Calculated properties

According to SevenNet-0 (machine-learned potential), the (101) surface of BaCr2As2 (I4/mmm) (11.4 Å film) (remark: not the ground state) has a surface formation energy of 0.61 J/m^2. According to r2SCAN+D3(BJ), a substitutional Ge dopant (GeC) in a sheet of C (1/32 substitution) has an ionization potential (IP) of 4.70 eV. At the PW91 level, the (010) surface of PtNiGe2 (Pmc21) (17.9 Å film) shows an average DOS within approximately ±0.2 eV of the Fermi level of 0.430 states/eV per atom. At the revTPSS level, the (001) surface of AgO (P21/c) (10.7 Å film) shows an ionization potential (IP) of 5.69 eV. At the PBE level, a (110)-oriented Co2GaAl surface (No. 123) (6.1 Å slab) shows an average DOS within approximately ±0.2 eV of the Fermi level of 0.958 states/eV per atom. According to PBEsol, a substitutional Si dopant (SiSn) in α-Sn (No. 227) (1/32 substitution) has an energy of substitution of 0.43 eV. According to vdW-DF, Li4Mg2SiGeO8 (Pm) has a formation energy from the elements of -2.59 eV/atom. According to PBE+D3, Cu at the Zn position (CuZn) in Zn2GaAl3O8 (No. 166) (1/4 substitution) has a net spin magnetization integrated over the cell of 1 μB and a maximum local spin moment of 0.608 μB. According to PET-OMat-S (machine-learned potential), a (110)-oriented WMoSi4 surface (No. 67) (5.9 Å slab) has a surface formation energy of 2.40 J/m^2. At the PBE+D3(BJ) level, a neutral vacancy on the C sublattice (VC) (site 2 of 3) in Si2GeC (No. 1) (36-atom cell, chemical potentials of the pure elements) (remark: doubtful: it includes the strain energy of another functional's geometry) shows a formation enthalpy of 1.62 eV. At the PBEsol level, a (010)-oriented W2C surface (No. 60) (9.1 Å slab) shows a mean nearest-neighbour (NN) spacing of 2.072 Å, a height difference between the highest and lowest nuclei in the film of 7.697 Å and a minimum distance between any two atoms of 2.024 Å. According to PBE, the (11-20) surface of PbSiC2 (P3m1) (5.1 Å film) has a mean nearest-neighbour (NN) spacing of 1.851 Å, a height difference between the highest and lowest nuclei in the film of 4.089 Å and a minimum distance between any two atoms of 1.476 Å. At the PBE level, Ta3Mo2WN6 (No. 143) (remark: doubtful: the average over energy may be far from the value at the Fermi level itself, and can even change the other way) shows an average DOS within approximately ±0.4 eV of the Fermi level of 0.470 states/eV per atom. According to PBEsol, PbSiGeSn (Pmm2) has a mean separation ⟨d⟩ between lead and its 4 closest neighbors of 2.686 Å. According to PBE, S at the P position (SP) in Ga2NP (No. 156) (doped with 11.1% sulfur and biaxially strained by -4.5% in the (0001) plane) has an a of 3.392 Å, a c of 6.034 Å, an average nearest-neighbor distance at the 4-coordinate dopant site of 2.339 Å and a change in average atomic volume of 0.036 %. At the PBE level, CaZn2Sb2 (No. 164) shows an a of 4.495 Å, a c of 7.477 Å, a ρ_calc of 5.260 g/cm^3, a mean nearest-neighbour (NN) spacing of 2.822 Å and a minimum distance between any two atoms of 2.721 Å. When it is measured, a = 4.434, c = 7.449 Å (trigonal CaAl2Si2 type, 173 K, single crystal x-ray diffraction). At the PBEsol level, a (11-20)-oriented MgGeN2 surface (No. 156) (4.8 Å slab) shows a surface formation energy of 1.41 J/m^2. At the PW91 level, a (110)-oriented full-Heusler VCo2Sn surface (4.3 Å slab) shows a theoretical band gap Eg of 0.00 eV. According to r2SCAN+D4, a (11-20)-oriented InGaAsP surface (No. 156) (6.2 Å slab) has a theoretical Eg^dir of 1.694 eV. According to PBE, Cr at the vanadium position (Cr_{V}) in tetragonal rutile VO2 (25% Cr doping) has an average DOS within approximately ±0.4 eV of the Fermi level of 0.445 states/eV per atom, a near-EF spin polarization of 81.80 %, a net spin magnetization integrated over the cell of 4.999 μB and a maximum local spin moment of 2.095 μB. According to PBE, the (10-10) surface of wurtzite CdTe (P63mc) (11.8 Å film) has an E_vac − E_CBM of 3.84 eV. Experiment gives CdTe (F-43m) an electron affinity of 4.5 eV (300 K). At the AM05 level, Li at the Au position (LiAu) in A15 Nb3Au (1/8 substitution) shows an average DOS within approximately ±0.4 eV of the Fermi level of 1.132 states/eV per atom. According to HSE06, CsK3Se5S (No. 1) (remark: doubtful: it includes the strain energy of another functional's geometry) has a mixing enthalpy with respect to Cm CsK3Se6 and Cm CsK3S6 of 3.170 meV atom⁻¹. At the PBE+D3(BJ) level, a 2D sheet of In2SeS (No. 156) (number of layers: 2) shows an ionization potential (IP) of 5.75 eV.